- In2GaAl2P2As3 [Pm]: PBE0 calculated band gap 2.38 eV
- BaSi (barium monosilicide) [Cmcm], (1 0 0) slab, 7.4 Å film: optB88-vdW calculated band gap 0.00 eV
- InGaAlN3 (indium gallium aluminum nitride) [Cm]: DFT (LDA) calculated band gap 1.51 eV
- ScGaN2 [P3m1], (11-20) surface, 10.2 Å film: DFT-PBE calculated band gap 1.85 eV
- CdSiO3 (cadmium metasilicate) [C2/m]: HSE06@PBE calculated band gap 2.23 eV; vs lab value: CdSiO3 (P21/c): band gap 5.1 eV (powder, 10 K, synchrotron UV-VUV luminescence excitation edge)
- Ge7Si3 [Imm2]: PBE0@PBE calculated band gap 1.55 eV
- Ge3Si [Imm2]: HSE06@PBE calculated band gap 0.64 eV
- Ga2S2Se [Cc]: HSE06@PBE calculated band gap 2.05 eV
- (11-20) Cd2SeTe surface [R3m], 8.9 Å film: DFT-PBEsol calculated band gap 1.31 eV
- AlN (aluminium nitride) [P-6m2]: vdW-DF calculated band gap 2.04 eV; vs lab value: AlN (wurtzite, P63mc): band gap 6.2 eV (300 K, direct)
- (1 1 0) cubic cadmium difluoride surface, 7.5 Å film: HSE06@PBE calculated band gap 5.20 eV; vs lab value: bulk CdF2 (Fm-3m): band gap 8.0 eV (approximate)
- Na-Au compound Na2Au [I4/mcm], (1 0 1) slab, 6.5 Å film: DFT (LDA) calculated band gap 0.00 eV
- CaHBr (calcium hydride bromide) [P4/nmm], 2D sheet, 1 layer: LDA (VWN) calculated band gap 4.00 eV
- InGa2Al2Sb5 (indium gallium aluminum antimonide) [Cm]: DFT-PBE calculated band gap 0.15 eV
- 3R-molybdenum(IV) selenide: HSE06@PBE calculated band gap 1.27 eV; vs lab value: MoSe2 (3-layer polytype, R3m): optical gap 1.51 eV (nanostructure, 2 layers, photoluminescence)
- MgTe [F-43m]: DFT-PBE calculated band gap 2.32 eV; vs lab value: band gap 3.6 eV
- rock-salt InN [Fm-3m], (110) surface, 11.5 Å film: hybrid DFT (HSE06) calculated band gap 0.00 eV; vs lab value: bulk InN (P63mc): band gap 0.68 eV (300 K, direct)
- AlGaO3 (aluminum gallium oxide) [R3c], (11-20) slab, 4.9 Å film: DFT-PBE calculated band gap 2.13 eV; vs lab value: AlGaO3 (alloy, R-3c): band gap 6.45 eV (film, XPS energy-loss onset)
- Cs2Pb2Cl3I2Br [Pmmm]: hybrid DFT (HSE06) calculated band gap 1.93 eV
- (11-20) YNaOS surface [P3m1], 6.4 Å film: HSE06@PBE calculated band gap 3.72 eV
- YCoO3 (yttrium orthocobaltite) [R-3c], (11-20) slab, 5.3 Å film: DFT-PBEsol (remark: doubtful: the gap is so narrow that the bands may be crossed or inverted) calculated band gap 0.07 eV
- Ge3Sb2S3Te3 [Cm]: DFT (LDA) calculated band gap 0.34 eV
- 2H ε-gallium monoselenide, 2D sheet, 1 layer: PBEsol+D3(BJ) calculated band gap 2.01 eV; vs lab value: GaSe (trilayer, P-6m2): band gap 2.3 eV (few layers, film, 3 layers, scanning tunnelling spectroscopy)
- Mn-Fe-Pt-Ni compound MnFe3Pt5Ni7 [P2]: DFT-PBEsol calculated band gap 0.00 eV